Computed values

formula, symmetry, system, functional, remark, result, expt.
Mg2Ni3Si Laves phase, -, -, r²SCAN, -, lattice parameter along the a axis 4.9487 angstrom; lattice parameter c 10.9702 angstrom, "a = 5.004, c = 11.089 Å"
"Pca2₁ HfO2 with 18.8% Dy on cation sites, compensated by vacancies on 4.69% of O sites", -, "stress-free, one quasi-random Hf26Dy6O61 cell", GGA-PBEsol, not checked against measurements; the polar phase is strongly distorted, unit-cell edge length a 5.206 angstrom; lattice parameter b 5.097 angstrom; lattice constant c 5.120 angstrom, -
"Pca2₁ HfO2 with 12.5% Tm on cation sites, compensated by vacancies on 3.12% of O sites", -, "stress-free, one quasi-random Hf28Tm4O62 cell", r²SCAN, not checked against measurements, unit-cell edge length a 5.254 angstrom; lattice parameter b 5.063 angstrom; lattice constant c 5.115 angstrom, -
Mg-doped rocksalt Al0.75Sc0.25N with 18.8% cation substitution and charge-compensating vacancies on 6.25% of the nitrogen sites, -, "stress-free, one quasi-random Al27Sc12Mg9N45 cell", GGA-PBEsol, not checked against measurements, unit-cell edge length a 4.236 angstrom, -
a (001) superlattice of rutile TiO2 and GeO2, -, "2 and 2 cation planes in turn, stress-free, space group P-421m, the ideal rutile cell's axes a ≤ b", DFT-LDA, not checked against measurements, unit-cell edge length a 4.454 angstrom; b 4.454 angstrom; lattice parameter c 2.919 angstrom; V per formula unit 28.95 Å³, -
rs-GaN with 12.5 cation% Zn and 12.5 cation% Si, -, "stress-free, one quasi-random Ga36Zn6Si6N48 cell", GGA-PBEsol, not checked against measurements, unit-cell edge length a 4.202 angstrom, -
"AlN (wurtzite), Ga content 4.17% and La content 4.17% of cation sites", -, "stress-free, one quasi-random Al44Ga2La2N48 cell", r²SCAN, not checked against measurements, unit-cell edge length a 3.147 angstrom; lattice constant c 5.047 angstrom, -
"Pca2₁ Hf0.5Zr0.5O2 with 6.25% Y on cation sites, compensated by vacancies on 1.56% of O sites", -, "(111) film at 0% biaxial strain, one quasi-random Hf15Zr15Y2O63 cell", r²SCAN, not checked against measurements, unit-cell edge length a 5.271 angstrom; lattice parameter b 5.069 angstrom; lattice constant c 5.113 angstrom, -
Ni2GeP, Pbcm, axes c < b < a, r²SCAN, -, lattice parameter along the a axis 6.980 angstrom; b 6.035 angstrom; lattice parameter c 4.922 angstrom, -
h-BN-like layered hexagonal ZnO (layers held flat), -, clamped to the wurtzite phase's (0001) plane at +1% biaxial strain, DFT-LDA, not checked against measurements, unit-cell edge length a 3.219 angstrom; lattice constant c 4.729 angstrom, -
tetragonal V3B2, #127, -, RPBE, -, lattice parameter along the a axis 5.7586 angstrom; lattice parameter c 3.0363 angstrom, "a = 5.746, c = 3.032 Å"
"AlN (wurtzite), Lu content 8.33% of cation sites", -, "stress-free, one quasi-random Al44Lu4N48 cell", r²SCAN+rVV10, not checked against measurements, unit-cell edge length a 3.156 angstrom; lattice constant c 5.009 angstrom, -
"Zr-substituted AlN in the rocksalt structure (cation-site occupancy: 6.25% Zr, 2.08% compensating vacancies)", -, "stress-free, one quasi-random Al44Zr3N48 cell", r²SCAN, not checked against measurements, unit-cell edge length a 4.091 angstrom, -
wurtzite GaN with 4.17% Be on the cation sublattice and 4.17% O on the anion sublattice, -, "stress-free, one quasi-random Ga46Be2N46O2 cell", r²SCAN, not checked against measurements, unit-cell edge length a 3.174 angstrom; lattice constant c 5.158 angstrom, -
h-BN-like bulk GaN (layers kept flat) with 50 cat.% Sc overall and alternating Sc-containing and Sc-free basal planes, -, "stress-free, Ga24Sc24N48 cell", r²SCAN+rVV10, -, unit-cell edge length a 3.540 angstrom; lattice constant c 4.476 angstrom, -
rutile-phase TiO2 containing 4 In and 4 Sb in place of Ti atoms per 8 formula units, -, "lowest arrangement found, stress-free, space group P-421m, the ideal rutile cell's axes a ≤ b", r²SCAN+rVV10, not checked against measurements, unit-cell edge length a 4.748 angstrom; b 4.748 angstrom; lattice parameter c 3.233 angstrom; V per formula unit 36.45 Å³, -